Calculated properties

DFT-HSE06 gives MoPt$_{6}$Zn (P4/mmm) an enthalpy of formation of -0.41 eV atom⁻¹.
LAK gives Lu$_{6}$In$_{2}$O (Fm$\bar{3}$m) a DOS within ~0.2 eV of E$_{F}$ of 0.872 states/eV per atom.
DFT-r2SCAN gives TiPd$_{5}$P (P4/mmm) a V/N of 14.9 Å^3/atom.
M06 predicts that ScAuSi (F$\bar{4}$3m) has a theoretical energy gap of 1.14 eV.
TPSS gives FeCuN (P4/nmm) (at 8 GPa) a DOS within ~0.2 eV of E$_{F}$ of 0.955 states/eV per atom, a spin polarisation in the vicinity of the Fermi level of -45.01 % and a maximum spin magnetic moment on a single atom of 2.318 μB.
DFT-PBEsol predicts that AuBe5-type ZrNi$_{5}$ (F$\bar{4}$3m) has a DOS within ~0.2 eV of E$_{F}$ of 1.193 states/eV per atom, a spin polarisation in the vicinity of the Fermi level of -17.45 % and a maximum spin magnetic moment on a single atom of 0.221 μB.
DFT-r2SCAN gives CsGeSeS$_{2}$ (P1) a V/N of 33.0 Å^3/atom.
DFT-HSE06 gives InGa4P5 (Imm2) a theoretical energy gap of 2.19 eV.
DFT-PBEsol predicts that Sr$_{2}$NiGe (R3m) (remark: without LO-TO splitting) has a top zone-centre optical mode of 216 cm⁻¹.
DFT-r2SCAN gives Zn$_{3}$Au$_{4}$Sn (Im$\bar{3}$m) a DOS within ~0.2 eV of E$_{F}$ of 0.272 states/eV per atom.
SevenNet-0 (machine-learned potential) gives TlInMo$_{2}$O$_{8}$ (P$\bar{3}$m1) (remark: without LO-TO splitting) a top zone-centre optical mode of 906 cm⁻¹.
DFT-HSE06 gives In$_{3}$Al$_{3}$P$_{2}$Sb$_{4}$ (P3m1) a theoretical smallest direct gap of 0.151 eV, a Voigt–Reuss–Hill shear modulus of 30.27 GPa, an isotropic Young's modulus in the Voigt–Reuss–Hill (VRH) scheme of 77.08 GPa, a stiffness matrix element C11 of 99.40 GPa, a stiffness matrix element C12 of 39.44 GPa and a stiffness matrix element C13 of 28.00 GPa.
DFT-PBEsol predicts that cotunnite-type PbBr2 (Pnma) (at 2 GPa) has a V/N of 27.9 Å^3/atom. Experiment gives PbBr2 (Pnma) at ambient pressure a volume of 30.34 Å³/atom (diffraction).
rVV10 gives Ta$_{3}$MnS$_{8}$ (R$\bar{3}$m) a Voigt-Reuss-Hill Poisson ratio ν$_{VRH}$ of 0.282.
DFT-PBEsol gives BaCa$_{2}$As$_{2}$ (P$\bar{3}$m1) (on the lattice of BaCa2P2) a lowest q = 0 optical phonon frequency ν$_{opt}$ (minus sign if imaginary) of 87.21 cm⁻¹.
DFT-PBEsol gives K$_{2}$TlVSe$_{4}$ (I$\bar{4}$2m) (at 1 GPa) (remark: doubtful) a static ε$_{r}$ of 14.4.
DFT-r2SCAN gives CaLaPt2As2 (P-3m1) (remark: without LO-TO splitting) a top zone-centre optical mode of 217 cm⁻¹.
optB88-vdW gives Ca$_{2}$Pd$_{3}$ (Immm) (remark: doubtful: it includes the strain energy of another functional's geometry) an enthalpy of formation of -0.75 eV atom⁻¹.
DFT-r2SCAN gives Pb$_{4}$Cd$_{2}$Se$_{5}$Te (P$\bar{3}$m1) (remark: without LO-TO splitting) a top zone-centre optical mode of 155 cm⁻¹.
BLYP predicts that CoGeSTe (Cm) (on the lattice of SnGeSTe) has a net magnetic moment μ of 0.20 μ_B/atom.
PET-OMat-S (machine-learned potential) gives Hf$_{2}$AlC (R$\bar{3}$m) (remark: without LO-TO splitting) a top zone-centre optical mode of 596 cm⁻¹.
DFT-r2SCAN gives Sn$_{2}$TaNbO$_{7}$ (Cm) (+1% uniaxial strain along [001]) a lowest q = 0 optical phonon frequency ν$_{opt}$ (minus sign if imaginary) of 58.04 cm⁻¹, an average ε$_{∞}$ of 5.644 and a static refractive index n(0) averaged over directions of 2.376.
GFN1-xTB (tight binding) predicts that ordered In$_{0.4}$Al$_{0.6}$P (I$\bar{4}$m2) (at 3 GPa) has a V/N of 22.5 Å^3/atom.
LDA (VWN) gives LiTaIrAl (F$\bar{4}$3m) (+4.5% biaxial strain in the (001) plane) a theoretical smallest direct gap of 0.941 eV.
rVV10 predicts that Zr2S3Te (P3m1) (+0.5% biaxial strain in the (0001) plane) (remark: without LO-TO splitting) has a top zone-centre optical mode of 311 cm⁻¹.
r2SCAN+D3(BJ) gives NaGaSTe (P$\bar{3}$m1) (remark: without LO-TO splitting) a top zone-centre optical mode of 328 cm⁻¹.
PBEsol+SOC predicts that MgPtCuGa (F$\bar{4}$3m) has a stiffness matrix element C44 of 71.61 GPa and a Voigt-Reuss-Hill Poisson ratio ν$_{VRH}$ of 0.404.
HISS predicts that Sn3Si2C3 (Fmm2) has a theoretical energy gap of 0.00 eV.
DFT-PBEsol gives silica (P6$_{3}$22) (+3.38% shear strain between [11-20] and [1-100]) a total energy per atom referenced to zero strain of 1.621 meV atom⁻¹ and a stress in shear of 1.174 GPa.
MACE-MPA-0 (machine-learned potential) gives HfV$_{3}$P$_{2}$ (I4mm) a Voigt–Reuss–Hill shear modulus of 70.05 GPa, an isotropic Young's modulus in the Voigt–Reuss–Hill (VRH) scheme of 181.6 GPa, a stiffness matrix element C11 of 188.5 GPa, a stiffness matrix element C12 of 136.8 GPa, a stiffness matrix element C13 of 104.1 GPa and a stiffness matrix element C33 of 275.4 GPa.
DFT-r2SCAN gives Zr$_{3}$Ru (Immm) an enthalpy of formation of -0.33 eV atom⁻¹.
PET-OMAD-S (machine-learned potential) gives ZrTa2Si2 (P4/mbm) a lowest q = 0 optical phonon frequency ν$_{opt}$ (minus sign if imaginary) of 103.8 cm⁻¹.